- Hf2CN [R-3m, #166], uniaxial strain ε = +3% along [0001]: LDA length of lattice vector a 3.180 Å, c 16.15 Å, mass density 13.49 g cm⁻³, mean nearest-neighbor separation 2.270 Å, minimum distance from C to its nearest neighbors 2.263 Å, maximum distance from C to its first-shell neighbors 2.263 Å
- As4S3Te3 [C2/m, #12], constrained to the Sb4S3Te3 lattice: PBE+D3(BJ) (remark: doubtful: the result may have an error that comes from the set-up or the analysis) average distance from the As site to its first coordination shell 2.737 Å
- MoReSe4 [Cm]: LDA theoretical energy band gap 0.00 eV
- CoPt3GeSi3 [Pm, #6]: LAK average DOS within approximately ±0.2 eV of the Fermi level 0.284 states/eV per atom
- NaCl-type LaAs: SevenNet-0 (machine-learned potential) formation energy -1.57 eV/atom; vs observed: formation enthalpy -73 kcal/mol (NaCl structure)
- Nb2S3Se, two-dimensional crystal: WC theoretical energy band gap 0.00 eV
- CoPd2NiGe4 [Pm, #6]: AM05 average DOS within approximately ±0.2 eV of the Fermi level 0.326 states/eV per atom
- In2O3 [Fdd2, #43]: PBEsol theoretical energy band gap 0.56 eV; vs observed: In2O3 (Ia-3): band gap 2.6 eV
- As3N5 [Imm2]: HSE06@PBE theoretical energy band gap 2.44 eV
- InGa3O6 [Cm, #8], (010) plane strained biaxially by -3%: B3LYP theoretical energy band gap 3.86 eV; vs observed: (In0.25Ga0.75)2O3 (alloy): band gap 4.55 eV (PLD film)
- BaAgBi [P63/mmc, #194], at 0.5 gigapascals: r2SCAN theoretical energy band gap 0.00 eV
- AlInN2 [Cm, #8]: r2SCAN directionally averaged hole effective mass (harmonic mean) 0.459 m0
- Mn6In2CN [P4/mmm], -0.5% biaxial strain in the (001) plane: PBEsol average DOS within approximately ±0.2 eV of the Fermi level 0.798 states/eV per atom, spin polarisation in the vicinity of the Fermi level -28.77 %, max. atomic spin moment ms 1.226 μB, strain energy per atom 1.019 meV/atom, mean biaxial stress (tension positive) -2.508 GPa
- SnZnSi2O6 [C2/c, #15], (100) biaxial strain, ε∥ = +2.25%, ε⊥ = 0: PBEsol strain energy per atom 5.774 meV/atom, mean biaxial stress (tension positive) 3.278 GPa
- Mg2SnGeO6 [R3, #146], (11-20) plane strained biaxially by -1%: PBE+D3(BJ) strain energy per atom 2.095 meV/atom, mean biaxial stress (tension positive) -3.159 GPa
- Tm2Co7In16 [Cmmm, #65]: PBE formation energy -0.04 eV/atom
- Sc3AlO6 [R3]: PBEsol elastic tensor component C33 268.5 GPa, elastic tensor component C44 96.34 GPa, VRH Poisson's ratio 0.292, aggregate compressional wave velocity VP 8.915 km s⁻¹, polycrystalline shear wave velocity 4.829 km s⁻¹, θD from elastic constants 726.5 K
- Hf2Nb2VN5 [I4/mmm, #139]: PBEsol magnetic moment per atom 0.09 μB per atom
- Al5Sb4Bi [R3m]: PBE V/N 30.8 Å^3/atom
- CrIn2O4 [Fd-3m, #227]: MACE-MPA-0 (machine-learned potential) (remark: not the ground state) GH 33.58 GPa, Young's modulus E in the Hill approximation 91.57 GPa
- Pb2CdCl6 [P3m1, #156]: rev-vdW-DF2 incompressibility 19 GPa
- cubic Sr2ZnMoO6, (110) plane strained biaxially by -3%: LDA (VWN) (remark: doubtful) directionally averaged hole effective mass (harmonic mean) 0.695 m0
- Hf3ZrN4 [Pm-3m, #221]: PW91 average DOS within approximately ±0.2 eV of the Fermi level 0.321 states/eV per atom
- AuTe2I [Pmma, #51]: SevenNet-l3i5 (machine-learned potential) V/N 32.6 Å^3/atom; vs observed: volume 30.24 Å³/atom (diffraction)
- InB2N3 [P63/mcm, #193]: r2SCAN+rVV10 theoretical energy band gap 2.65 eV
- K2In2V2O7 [P1, #1]: PBE+U max. atomic spin moment ms 1.880 μB
- MgO [Fm-3m], +2% uniaxial strain along [111]: PBEsol total (electronic + ionic) dielectric constant 10.5; vs observed: unstrained MgO (Fm-3m): static permittivity 10 (298 K)
- SrCaRu2O6 [I-42m, #121], (001) plane strained biaxially by -1.6%: r2SCAN V/N 11.6 Å^3/atom
- Mg2Zn2TeSe3 [R3m, #160]: PBEsol V/N 25.7 Å^3/atom
- HfSiO4 [C2/m]: PET-OMat-S (machine-learned potential) V/N 11.4 Å^3/atom; vs observed: HfSiO4 (I41/amd): volume 10.73 Å³/atom (diffraction)
- MgPbO3 [R3c, #161]: PBEsol (remark: doubtful) orientationally averaged electronic relative permittivity εr,∞ 5.959, orientationally averaged refractive index in the long-wavelength limit 2.441
- HfCl3 [P63/mcm, #193], at 0.5 gigapascals: r2SCAN+D3(BJ) V/N 24.8 Å^3/atom